## ordered HfSn0.5Si0.5O4 in I-4m2, No. 119
r²SCAN results
V/N: 11.9 Å³ per atom

## rock-salt HfN in Fm-3m
LDA results
V/N: 11.1 Å³ per atom
experiment: volume 11.53 Å³/atom (diffraction)

## Nb2Mo2W2IrPt in P1, No. 1, superlattice with 2/2 periodicity
r²SCAN results
V/N: 16.0 Å³ per atom

## SiC in P-6m2
GFN1-xTB (tight binding) results
V/N: 16.0 Å³ per atom
experiment: SiC (R3m): volume 10.36 Å³/atom (diffraction)

## ordered Mo0.5W0.5N in P-3m1, No. 164, superlattice with 1/1 periodicity
PW91 results
V/N: 10.2 Å³ per atom

## Al2Ga2P3N in Cm, No. 8, superlattice with 2/2 periodicity
GFN1-xTB (tight binding) results
V/N: 19.7 Å³ per atom

## hafnium tin sulfide (HfSn3S8) in Cm, No. 8
PBE+D3(BJ) results
V/N: 22.5 Å³ per atom

## rock-salt SrSe in Fm-3m
AM05 results
V/N: 30.1 Å³ per atom
experiment: volume 30.23 Å³/atom (diffraction)

## lithium copper mercury antimonide (Li2CuHgSb2) in P3m1, No. 156, superlattice with 4/4 periodicity
SevenNet-0 (machine-learned potential) results
V/N: 21.5 Å³ per atom

## intermetallic Co4NiPtCu2 in P2/m, No. 10, superlattice with 2/2 periodicity
SevenNet-l3i5 (machine-learned potential) results
V/N: 11.9 Å³ per atom

## titanium platinum silicide (TiPtSi2) in Pmn21, No. 31
LAK results
V/N: 15.6 Å³ per atom

## In2AlPSb2 in I-4m2, No. 119
PET-MAD-S 1.6 (machine-learned potential) results
V/N: 29.9 Å³ per atom

## aluminum gallium oxide (AlGaO3) in Cm, No. 8, superlattice with 1/1 periodicity
PET-OMAD-S (machine-learned potential) results
V/N: 13.8 Å³ per atom

## AlB2-type TiB2 in P6/mmm
GGA-PBEsol results
V/N: 8.4 Å³ per atom
experiment: volume 8.59 Å³/atom (diffraction)

## ordered Al0.5Ga0.5P in P3m1, No. 156, superlattice with 3/3 periodicity
PET-OMat-S (machine-learned potential) results
V/N: 20.9 Å³ per atom

## lithium lanthanum cadmium arsenide (LiLaCdAs2) in Pmmm, No. 47
r²SCAN results
V/N: 21.9 Å³ per atom

## SiMoN2 in P63/mmc, No. 194
r²SCAN results
V/N: 9.0 Å³ per atom

## InGaNAs in Pm, No. 6, superlattice with 1/1 periodicity
GGA-PBEsol results
V/N: 18.8 Å³ per atom

## intermetallic FeCoNi in P3m1, No. 156
MACE-MPA-0 (machine-learned potential) results
V/N: 11.3 Å³ per atom

## ordered K0.5Na0.5LiTe in Pmma, No. 51, superlattice with 1/1 periodicity
GGA-PBEsol results
V/N: 27.0 Å³ per atom

## CeCu2SiGe in I4mm, No. 107
GGA-PBE results
V/N: 17.0 Å³ per atom

## Zr2Ta2C2PN in P4/mmm, 3 + 3 superlattice
GGA-PBEsol results
V/N: 12.8 Å³ per atom

## ordered In0.5Ga0.25Al0.25As0.5P0.5 in Pm, No. 6, superlattice with 2/2 periodicity
GGA-PBEsol results
V/N: 24.0 Å³ per atom

## ordered Hf0.5Zr0.5H2 in R-3m, No. 166
PET-MAD-S 1.6 (machine-learned potential) results
V/N: 9.0 Å³ per atom

## NbSTe in R3m, No. 160
rev-vdW-DF2 results
V/N: 23.2 Å³ per atom

## hafnium tin selenide (HfSn3Se8) in R-3m, No. 166
MACE-MPA-0 (machine-learned potential) results
V/N: 28.1 Å³ per atom

## WSSe in P-6m2
PBE+D3(BJ) results
V/N: 18.6 Å³ per atom

## sodium silver selenide (NaAgSe) in P4/mmm, No. 123, superlattice with 2/2 periodicity
GGA-PBEsol results
V/N: 22.9 Å³ per atom

## intermetallic Sc2Ag4MgAl in P4/nmm, No. 129, superlattice with 2/2 periodicity
GGA-PBEsol results
V/N: 17.8 Å³ per atom

## Mg3Zn3SSe5 in Cm, No. 8, superlattice with 2/2 periodicity
GGA-PBEsol results
V/N: 23.6 Å³ per atom

## platinum palladium germanide (PtPdGe2) in Pmc21, No. 26
GGA-PBE results
V/N: 16.7 Å³ per atom

## millerite (NiS) in R3m
GGA-PBEsol results
V/N: 13.2 Å³ per atom
experiment: volume 14.02 Å³/atom (diffraction)